Calculated properties

MgHgSe2 (No. 122), under uniaxial strain of -1% in the [001] direction by hybrid DFT (HSE06) => cell parameter a 6.070 Å, unit cell dimension c 12.07 Å, density 5.719 g/cm3, average distance from each atom to its closest neighbor 2.600 Å, shortest bond length from Se to its first coordination sphere 2.576 Å, d_max from Se to its first coordination shell 2.672 Å
Zn2STe (R3m) by DFT (r2SCAN) => cell parameter a 4.076 Å, unit cell dimension c 19.98 Å, density 5.034 g/cm3, average distance from each atom to its closest neighbor 2.415 Å
davemaoite (CaSiO3) (No. 221) by DFT (r2SCAN) => cell parameter a 3.571 Å, density 4.236 g/cm3, average distance from each atom to its closest neighbor 1.933 Å, mean bond length at the Si site for 6-fold coordination 1.785 Å; vs experiment: density 4.258 g/cm³ (cubic perovskite, 298 K, zero-pressure value from equation-of-state fit, DAC X-ray diffraction)
Cs2Sr2PBi (P4mm) by DFT (r2SCAN) => cell parameter a 5.562 Å, unit cell dimension c 8.655 Å, density 4.224 g/cm3, average distance from each atom to its closest neighbor 3.368 Å, mean bond length at the Bi site for 4-fold coordination 3.361 Å
TiPtCuAl (No. 216) by DFT (r2SCAN) => cell parameter a 6.114 Å, density 9.690 g/cm3, average distance from each atom to its closest neighbor 2.648 Å
θ-Al2O3 (No. 12), under uniaxial strain of +0.8% in the [100] direction by DFT (r2SCAN) => cell parameter a 11.89 Å, lattice parameter b 2.903 Å, unit cell dimension c 5.605 Å, density 3.608 g/cm3, average distance from each atom to its closest neighbor 1.786 Å, shortest bond length from Al to its first coordination sphere 1.754 Å; vs experiment: Al2O3 (C2/m): a = 11.854, b = 2.904, c = 5.622 Å (neutron powder diffraction, on the paper's own axes); unstrained Al2O3 (θ, C2/m): density 3600 kg/m³ (approximate value)
ZnO by DFT (r2SCAN) => cell parameter a 3.239 Å, unit cell dimension c 5.231 Å, density 5.688 g/cm3, average distance from each atom to its closest neighbor 1.975 Å, shortest bond length from Zn to its first coordination sphere 1.975 Å, d_max from Zn to its first coordination shell 1.980 Å; vs experiment: a = 3.252, c = 5.203 Å, density 5.675 g/cm³ (zincite, 298 K, theoretical, from X-ray diffraction)
WTi2O6 (C2) by DFT-PBEsol => cell parameter a 10.01 Å, lattice parameter b 5.726 Å, unit cell dimension c 6.520 Å, density 3.336 g/cm3, average distance from each atom to its closest neighbor 1.821 Å, interaxial angle β in the conventional cell 90.12 deg
beta-Si3N4 (No. 176), under uniaxial strain of -1% in the [0001] direction by DFT (r2SCAN) => cell parameter a 7.619 Å, unit cell dimension c 2.877 Å, density 3.221 g/cm3, average distance from each atom to its closest neighbor 1.729 Å, shortest bond length from Si to its first coordination sphere 1.729 Å, d_max from Si to its first coordination shell 1.734 Å; vs experiment: unstrained Si3N4 (P63/m): density 3.2 g/cm³ (ceramic, hot-pressed, >95% Si3N4); unstrained Si3N4 (β, P63/m): a = 7.608, c = 2.911 Å
WC-type RuB by DFT (r2SCAN) => cell parameter a 2.858 Å, unit cell dimension c 2.844 Å, density 9.237 g/cm3, average distance from each atom to its closest neighbor 2.178 Å, shortest interatomic distance involving Ru 2.178 Å; vs experiment: a = 2.852, c = 2.855 Å (WC type)
GaAl2As2Sb (No. 119) by DFT (r2SCAN) => cell parameter a 4.133 Å, unit cell dimension c 17.54 Å, density 4.382 g/cm3, average distance from each atom to its closest neighbor 2.508 Å, shortest bond length from Al to its first coordination sphere 2.483 Å, d_max from Al to its first coordination shell 2.625 Å
BaRu2O6 (No. 162) by DFT (r2SCAN) => cell parameter a 5.294 Å, unit cell dimension c 5.480 Å, density 5.438 g/cm3, average distance from each atom to its closest neighbor 2.014 Å, mean bond length at the Ru site for 6-fold coordination 1.930 Å